Simulation summary

r2SCAN predicts that In₄P₂BiSb in Pm (Pm ordered phase, 83% dissimilar pairs) has a V/N of 31.0 Å³ per atom.
PET-MAD-S 1.6 (machine-learned potential) predicts that MgSrSi in Pnma (under uniaxial strain of -1% in the [100] direction) has a V/N of 25.3 Å³ per atom.
r²SCAN+D3(BJ) predicts that Al2P4N3As3 in Amm2 has a V/N of 17.4 Å³ per atom.
PBEsol predicts that Zr₂TaC₂ in P6₃/mmc has a V/N of 14.5 Å³ per atom.
PET-OMat-S (machine-learned potential) predicts that SnIn₂Pd₄Ca in R-3m has a V/N of 19.1 Å³ per atom.
optPBE-vdW gives Ta5Ir4Pd in P4/mmm a V/N of 16.3 Å³ per atom.
PBEsol gives Sn₅Se₆ in C2/m a V/N of 26.8 Å³ per atom.
MACE-MPA-0 (machine-learned potential) predicts that Mn6B2Si in Immm (-0.8% biaxial strain in the (100) plane) has a V/N of 9.7 Å³ per atom.
Stillinger-Weber (force field) predicts that ZnCdHg3S2Te3 in Pm has a V/N of 28.7 Å³ per atom.
PET-OMAD-S (machine-learned potential) predicts that HgZnCdMgS₄ in I-4 has a V/N of 22.8 Å³ per atom.
r2SCAN gives GaNiCoTa in F-43m (remark: doubtful: a missing or small moment may come from starting with too little spin, or none) a V/N of 12.9 Å³ per atom.
PBEsol gives PbCdAsSb in I2₁2₁2₁ a V/N of 32.5 Å³ per atom.
PBEsol predicts that AuFe₄GeC₂ in P-6m2 has a V/N of 10.7 Å³ per atom.
PET-OMat-S (machine-learned potential) gives AuPd₂Sr₄ in R-3m (R-3m ordered phase, 100% dissimilar pairs) a V/N of 31.1 Å³ per atom.
r2SCAN gives In₅MnLa in P4/mmm (+0.5% isotropic strain within the (100) plane) (remark: doubtful) a V/N of 25.4 Å³ per atom.
PBEsol predicts that Pt₂CoSc₃ in P4/mmm has a V/N of 16.5 Å³ per atom.
PET-MAD-S 1.6 (machine-learned potential) predicts that La₂BaO₄ in Cmcm (under uniaxial strain of +1.5% in the [100] direction) has a V/N of 18.5 Å³ per atom.
r²SCAN+rVV10 gives TiNi3Au2 in Cmmm a V/N of 13.3 Å³ per atom.
PET-OMat-S (machine-learned potential) gives Mn₆CN₂ in P-31m (at 15 GPa) a V/N of 9.0 Å³ per atom.
PET-OMAD-S (machine-learned potential) gives GaAuSc in Imm2 a V/N of 17.8 Å³ per atom.
MACE-MPA-0 (machine-learned potential) gives Ba2LuWO6 in P4/mmm (+2% uniaxial strain along [100]) a V/N of 15.3 Å³ per atom.
r²SCAN+rVV10 predicts that In₂PtCo₂Pd in P3m1 has a V/N of 15.6 Å³ per atom.
vdW-DF2 predicts that W2MoO6 in P-31m has a V/N of 11.7 Å³ per atom.
PBEsol gives TiWHf₂O₈ in C222 a V/N of 12.9 Å³ per atom.
rVV10 predicts that C₂₀H₂₀F₆O₄PS₁₂ in P-1 (under uniaxial strain of -1.5% in the [010] direction) has a V/N of 11.7 Å³ per atom. Experimentally, unstrained C20H20F6O4PS12 (P-1) has a volume of 12.20 Å³/atom (293 K, diffraction).
HSE06 gives BaCa3O4 in Cmmm (at 1.5 GPa) a V/N of 15.5 Å³ per atom.
PBEsol+U gives lanthanum ferrite in Imma a V/N of 12.1 Å³ per atom. When LaFeO3 (Pnma) is measured, the volume is 12.11 Å³/atom (diffraction).
PBEsol gives BiRuCa₂O₆ in Fm-3m a V/N of 14.2 Å³ per atom.
PBEsol predicts that epsilon-SnAg₃ (+2% isotropic strain within the (100) plane) has a V/N of 18.5 Å³ per atom. Experiment gives unstrained SnAg3 (Pmmn) a volume of 18.49 Å³/atom (diffraction).
r2SCAN predicts that TiZrHf₆O₂ in P4/mmm has a V/N of 17.9 Å³ per atom.
r²SCAN+D3(BJ) predicts that As₂S₂Se in R-3m (+1.5% isotropic strain within the (0001) plane) has a V/N of 21.4 Å³ per atom.
MACE-MPA-0 (machine-learned potential) predicts that IrMn₃Ti₂Hf₂ in Pmmm has a V/N of 15.1 Å³ per atom.